(101)-oriented intermetallic CaV2Ga4 surface (I4/mmm), 12.1 Å film by r²SCAN+SOC -> average DOS within approximately ±0.2 eV of the Fermi level 0.611 states/eV per atom
intermetallic Sc3Rh2Ag (P4/mmm), neutral rhodium vacancy, 24-atom cell, from the pure elements by BLYP (remark: doubtful: it includes the strain energy of another functional's geometry) -> ΔEf 2.2 eV
Zr2PtNi3Si4 (zirconium platinum nickel silicide) (P-4m2), neutral silicon antisite on the platinum site, 40-atom cell, from the pure elements by r²SCAN -> ΔEf 1.9 eV
(110)-oriented intermetallic ScPt2In surface (P4/mmm), 7.3 Å film by r²SCAN -> mean distance to the closest neighbouring atom 2.767 Å, height difference between the highest and lowest nuclei in the film 5.335 Å, shortest nearest-neighbor distance 2.718 Å
(010)-oriented La4N2O3 surface (C2/m), 7.3 Å film by r²SCAN -> electron affinity (EA) 1.3 eV
CuV2F12 (copper vanadium fluoride), nanosheet by GGA-PBEsol -> ionisation energy 8.2 eV
Ni2SnSb (nickel tin antimonide) (Pbcm), (010) face, 10.2 Å film by GGA-PBEsol -> average DOS within approximately ±0.2 eV of the Fermi level 0.591 states/eV per atom
rhombohedral antimony (R-3m), nickel at a substitutional site, 1 in 32 by AM05 -> average DOS within approximately ±0.4 eV of the Fermi level 0.348 states/eV per atom
CaSb (calcium antimonide) (P63/mmc), (10-10) face, 12.3 Å film by HISS (remark: doubtful: it includes the strain energy of another functional's geometry) -> surface energy σ 0.5 J/m2
Ge3Se2O4 (P1) by GGA-PBEsol (remark: doubtful: the cell and its end members may not have kept one structure) -> ΔE_mix vs. P3121 GeO2 and P3121 GeSe2 59.72 meV atom⁻¹
Ti2NSb (P63/mmc) by GGA-PBEsol -> E_form -1.2 eV per atom
Zr8N3O2 (C2/m), substitutional tin impurity at the zirconium site (next to 2 N and 2 O), 1 in 16 by GAM (remark: doubtful: it includes the strain energy of another functional's geometry) -> ΔE_sub 1.9 eV
β-indium monoselenide (P63/mmc), substitutional tin impurity at the selenium site, 1 in 16 by r²SCAN+D3(BJ) (remark: doubtful) -> calculated largest Eg near the Fermi energy 0.216 eV; vs experiment: InSe (P63/mmc): band gap 1.34 eV (as the energy of the lowest free exciton, at 17 K, by optical absorption, on a single crystal)
CsMo3S3 (cesium molybdenum sulfide) (P63/m), (0001) face, 6.6 Å film by PET-MAD-S 1.6 (machine-learned potential) -> surface energy σ 1.0 J/m2
intermetallic BaAg2Zn2 (I4/mmm) by PET-MAD-S 1.6 (machine-learned potential) -> modulus of rigidity (Hill average) 16.91 GPa, aggregate Young's modulus Y (VRH) 45.03 GPa, stiffness matrix element C11 78.28 GPa, stiffness matrix element C12 18.73 GPa, stiffness matrix element C13 37.09 GPa, stiffness matrix element C33 59.27 GPa
Ga2Al5N7 (C2/m) by SCAN+rVV10 (remark: doubtful) -> hole effective mass (harmonic mean over directions) 0.768 m_e
intermetallic Y3NiAl3 (P-1) by LDA -> average DOS within approximately ±0.4 eV of the Fermi level 0.861 states/eV per atom
Y3PSb2 (I4/mmm), (100) surface, 8.4 Å film by GGA-PBEsol -> surface energy σ 1.2 J/m2
Ni7Sn (P-6m2), neutral Ni vacancy (site 1 of 3), 24-atom cell by HSE -> average DOS within approximately ±0.4 eV of the Fermi level 0.299 states/eV per atom, spin polarization near the Fermi level -14.20 %, M_tot per cell 14.53 μ_B, largest single-site spin moment (m_max) 0.889 μ_B
intermetallic Nb5AlSn2 (C2/c), substitutional zirconium impurity at the niobium site (15-fold site), 1 in 20 by HISS (remark: doubtful: the cells may differ in a second way, such as a distortion that only some of them made, so their differences needn't come from the stated change) -> average DOS within approximately ±0.4 eV of the Fermi level 0.408 states/eV per atom
MgPbSSe (P-6m2) by GGA-PBEsol -> θD^el 241.8 K
Y7CoI12 (yttrium cobalt iodide) (R-3), substitutional lutetium impurity at the yttrium site (6-fold site), 14.3% Lu by r²SCANh -> calculated largest Eg near the Fermi energy 1.495 eV, calculated ε(lowest unoccupied) − ε(highest occupied) 1.023 eV
Cr2Se2ClI (Pmm2), substitutional bromine impurity at the iodine site, 1 in 4 by PBEsol+DMFT -> largest paramagnetic-state d-shell local moment at long times 3.264 μ_B, maximum short-time (τ = 0) d-shell moment 3.465 μ_B
(100)-oriented intermetallic ScZr2Zn5 surface (I4/mmm), 8.9 Å film by GGA-PBEsol -> vacuum work function 4.0 eV